Computed values

tetragonal AlNi4Zn3 (I4/mmm), at 7.5 GPa
functional: DFT-PBEsol
remark: without LO-TO splitting
highest phonon wavenumber at q = 0 (without LO–TO splitting): 358 cm^-1

cubic In2Pd (Fm-3m)
functional: DFT-PBEsol
remark: without LO-TO splitting
highest phonon wavenumber at q = 0 (without LO–TO splitting): 154 cm^-1

Cd5ZnS4Te2 (P3m1)
functional: Stillinger-Weber (force field)
remark: without LO-TO splitting
highest phonon wavenumber at q = 0 (without LO–TO splitting): 437 cm^-1

tetragonal Ir8PdPt (P4/m)
functional: MACE-MPA-0 (machine-learned potential)
remark: without LO-TO splitting
highest phonon wavenumber at q = 0 (without LO–TO splitting): 189 cm^-1

tetragonal Cr2O6Sr3 (I4/mmm)
functional: rigid-ion Morse (force field)
remark: without LO-TO splitting
highest phonon wavenumber at q = 0 (without LO–TO splitting): 664 cm^-1

orthorhombic Ag2S3Ti (Cmc21)
functional: SevenNet-0 (machine-learned potential)
remark: without LO-TO splitting
highest phonon wavenumber at q = 0 (without LO–TO splitting): 415 cm^-1

tetragonal NbPd4 (I4/m)
functional: DFT-HSE06
remark: without LO-TO splitting
highest phonon wavenumber at q = 0 (without LO–TO splitting): 204 cm^-1

trigonal ordered ZnSe0.125Te0.875 (P3m1)
functional: DFT-r2SCAN
remark: without LO-TO splitting
highest phonon wavenumber at q = 0 (without LO–TO splitting): 223 cm^-1

orthorhombic Hf3O8Pb (Immm), -3% biaxial strain in the (001) plane, other dimensions held
functional: DFT-r2SCAN
remark: without LO-TO splitting
highest phonon wavenumber at q = 0 (without LO–TO splitting): 848 cm^-1

Ga3Al2NSb4 (R3m)
functional: PET-OMAD-S (machine-learned potential)
remark: without LO-TO splitting
highest phonon wavenumber at q = 0 (without LO–TO splitting): 576 cm^-1

CuTi2As3 (P-4m2)
functional: DFT-PBEsol
remark: without LO-TO splitting
highest phonon wavenumber at q = 0 (without LO–TO splitting): 296 cm^-1

B5N3PAs (Imm2), +4.5% biaxial strain in the (100) plane
functional: DFT-r2SCAN
remark: without LO-TO splitting
highest phonon wavenumber at q = 0 (without LO–TO splitting): 978 cm^-1

rhombohedral H2HfSe (R-3m), -3% biaxial strain in the (0001) plane
functional: rVV10
remark: without LO-TO splitting
highest phonon wavenumber at q = 0 (without LO–TO splitting): 1446 cm^-1

Tl3AsSe3 (R3m), at 1 GPa
functional: HSE03
remark: without LO-TO splitting
highest phonon wavenumber at q = 0 (without LO–TO splitting): 248 cm^-1

trigonal Cs3FI2 (P-3m1)
functional: SevenNet-0 (machine-learned potential)
remark: doubtful: it relaxed to a cell whose proportions differ from the given one's by over 8%; without LO-TO splitting
highest phonon wavenumber at q = 0 (without LO–TO splitting): 114 cm^-1

tetragonal AgIn3Sb2Te2 (P-4m2)
functional: DFT-r2SCAN
remark: without LO-TO splitting
highest phonon wavenumber at q = 0 (without LO–TO splitting): 181 cm^-1

monoclinic Ge2S2Se4Te (C2)
functional: r2SCAN+rVV10
remark: without LO-TO splitting
highest phonon wavenumber at q = 0 (without LO–TO splitting): 320 cm^-1

hexagonal CsS2Sc (P63/mmc), -1.5% uniaxial strain along [1-100]
functional: DFT-PBEsol
remark: without LO-TO splitting
highest phonon wavenumber at q = 0 (without LO–TO splitting): 360 cm^-1

tetragonal Hg2In3Na3Te8 (P-4)
functional: DFT-r2SCAN
remark: without LO-TO splitting
highest phonon wavenumber at q = 0 (without LO–TO splitting): 181 cm^-1

tetragonal Al2CdS4 (P-42m)
functional: DFT-r2SCAN
remark: without LO-TO splitting
highest phonon wavenumber at q = 0 (without LO–TO splitting): 478 cm^-1
observed: Al2CdS4 (I-4): highest zone-centre phonon = 449 cm⁻¹ (single crystal, Raman scattering)

tetragonal CuTa3Zn2 (P4/mmm)
functional: PET-OMat-S (machine-learned potential)
remark: without LO-TO splitting
highest phonon wavenumber at q = 0 (without LO–TO splitting): 219 cm^-1

orthorhombic AsNbS (Immm), on the lattice of NbPS
functional: DFT-r2SCAN
remark: without LO-TO splitting
highest phonon wavenumber at q = 0 (without LO–TO splitting): 390 cm^-1

tetragonal Be2GaLiSe4 (I-42m)
functional: DFT-PBEsol
remark: without LO-TO splitting
highest phonon wavenumber at q = 0 (without LO–TO splitting): 517 cm^-1

B1 GaN, -1% biaxial strain in the (111) plane
functional: GFN1-xTB (tight binding)
remark: without LO-TO splitting
highest phonon wavenumber at q = 0 (without LO–TO splitting): 119 cm^-1
observed: unstrained GaN (F-43m): highest zone-centre phonon = 552 cm⁻¹

orthorhombic Bi4O4Se3 (Amm2)
functional: SevenNet-0 (machine-learned potential)
remark: without LO-TO splitting
highest phonon wavenumber at q = 0 (without LO–TO splitting): 374 cm^-1

hexagonal C2NbV (P-6m2)
functional: DFT-PBEsol
remark: without LO-TO splitting
highest phonon wavenumber at q = 0 (without LO–TO splitting): 773 cm^-1

monoclinic ordered CdSnP1.5Sb0.5 (C2)
functional: DFT-PBEsol
remark: without LO-TO splitting
highest phonon wavenumber at q = 0 (without LO–TO splitting): 323 cm^-1

HfZr2N3 (P-6m2)
functional: DFT-PBEsol
remark: without LO-TO splitting
highest phonon wavenumber at q = 0 (without LO–TO splitting): 650 cm^-1

AlN (P42/mnm)
functional: DFT-r2SCAN
remark: without LO-TO splitting
highest phonon wavenumber at q = 0 (without LO–TO splitting): 835 cm^-1
observed: AlN (F-43m): highest zone-centre phonon = 646 cm⁻¹ (film, infrared spectroscopic ellipsometry)

tetragonal B2HfRu2 (I4/mmm), at 8 GPa
functional: DFT-PBEsol
remark: without LO-TO splitting
highest phonon wavenumber at q = 0 (without LO–TO splitting): 624 cm^-1

trigonal GeMgO6Sc2 (P-3m1), +1.6% biaxial strain in the (0001) plane, other dimensions held
functional: SevenNet-l3i5 (machine-learned potential)
remark: without LO-TO splitting
highest phonon wavenumber at q = 0 (without LO–TO splitting): 750 cm^-1

rhombohedral CaO6Pb2Ru (R-3)
functional: DFT-r2SCAN
remark: without LO-TO splitting
highest phonon wavenumber at q = 0 (without LO–TO splitting): 690 cm^-1